Calculated properties

GGA-PBE run on strontium calcium palladium oxide (SrCa2Pd3O6) [Cmmm] finished: calculated VBM–CBM gap = 0.00 eV
GGA-PBEsol run on nickel nitride (Ni4N) [P-43m], -1% biaxial strain in the (001) plane finished: calculated VBM–CBM gap = 0.00 eV
AM05 run on Sn4SiGe3 [P3m1] finished: calculated VBM–CBM gap = 0.00 eV
HSE06@PBE run on ordered Hf0.25Zr0.75O2 [P1], +3% uniaxial strain along [001], other dimensions held finished: calculated VBM–CBM gap = 5.72 eV
HSE03 run on Zr3Si3N8 [P-6] finished: calculated VBM–CBM gap = 3.00 eV
rev-vdW-DF2 run on tantalum germanide (TaGe) [F-43m] finished: calculated VBM–CBM gap = 0.00 eV
GFN1-xTB (tight binding) run on ordered Ge0.9Si0.1 [R3m], -2.4% biaxial strain in the (0001) plane finished: calculated VBM–CBM gap = 0.00 eV
r²SCAN run on LaZrNO2 [I212121], on the lattice of LaTiNO2 finished: calculated VBM–CBM gap = 2.80 eV [experiment: unstrained LaZrNO2 (Pnma): band gap 2.8 eV]
r²SCAN run on tungsten rhenium sulfide (WReS4) [P-3m1] finished: calculated VBM–CBM gap = 0.00 eV
revTPSS run on layered perovskite Sr2TiO4, +2% uniaxial strain along [100], other dimensions held finished: calculated VBM–CBM gap = 2.05 eV [experiment: unstrained Sr2TiO4 (I4/mmm): band gap 3.52 eV (powder, 295 K, diffuse reflectance)]
vdW-DF-C09 run on S [Pm-3m], +1% uniaxial strain along [111] finished: calculated VBM–CBM gap = 0.00 eV [experiment: unstrained S (orthorhombic, Fddd): band gap 2.6 eV]
r²SCAN run on BaCaZr2O6 [Amm2] finished: calculated VBM–CBM gap = 3.97 eV
r²SCAN run on SiCO4 [P21], +0.8% biaxial strain in the (010) plane finished: calculated VBM–CBM gap = 7.23 eV
HSE06@PBE run on lithium hafnium fluoride (Li2HfF6) [P-31m] finished: calculated VBM–CBM gap = 10.25 eV
HSE run on In2PAs [P-4m2], +4.5% shear strain between [001] and [100] (remark: doubtful: the step to a band edge, which was taken from another method's bands, may not hold here) finished: calculated VBM–CBM gap = 0.46 eV
rev-vdW-DF2 run on HfSn intermetallic [Pnma] finished: calculated VBM–CBM gap = 0.00 eV
GGA-PBEsol run on Ni3GeSi2 [P21/m], -1% biaxial strain in the (001) plane finished: calculated VBM–CBM gap = 0.00 eV
optB88-vdW run on zirconium tantalum carbide (ZrTa2C3) [P-3m1], +1.6% uniaxial strain along [0001] finished: calculated VBM–CBM gap = 0.00 eV
GGA-PBE run on LiPd [P-6m2], +1.5% biaxial strain in the (10-10) plane finished: calculated VBM–CBM gap = 0.00 eV
r²SCAN run on γ-Si3N4 [Fd-3m] finished: calculated VBM–CBM gap = 4.00 eV [experiment: band gap 5.05 eV (γ, spinel)]
LDA run on tetragonal ZrOS [P4/nmm] finished: calculated VBM–CBM gap = 0.61 eV
RPBE run on ordered Hf0.4Ti0.6N [R-3m], +1% biaxial strain in the (0001) plane finished: calculated VBM–CBM gap = 0.00 eV
PBE0+D3(BJ)-ATM run on Na4TiP2O9 [Cmme], +6.75% shear strain between [010] and [100] (remark: doubtful: the step to a band edge, which was taken from another method's bands, may not hold here) finished: calculated VBM–CBM gap = 5.34 eV
HSE06@PBE run on K2SbNbO6 [Pmm2] finished: calculated VBM–CBM gap = 2.46 eV